Within GGA-PBE, monoclinic copper cobalt tin selenide Cu₂CoSnSe₄ [C2] (ε_biax = +1% in the (001) plane) is found to have a net magnetic moment μ of 0.00 μB per atom. As measured, unstrained Fe3Se4 (C2/m) has a saturation moment per atom of 0.09857 μB (experimental value quoted from Adachi 1961). monoclinic iron selenide Fe₃Se₄ [C2/m] (+1.6% biaxial strain in (010), no Poisson relaxation) was studied in GGA-PBEsol, where its net magnetic moment μ equals 0.59 μB per atom.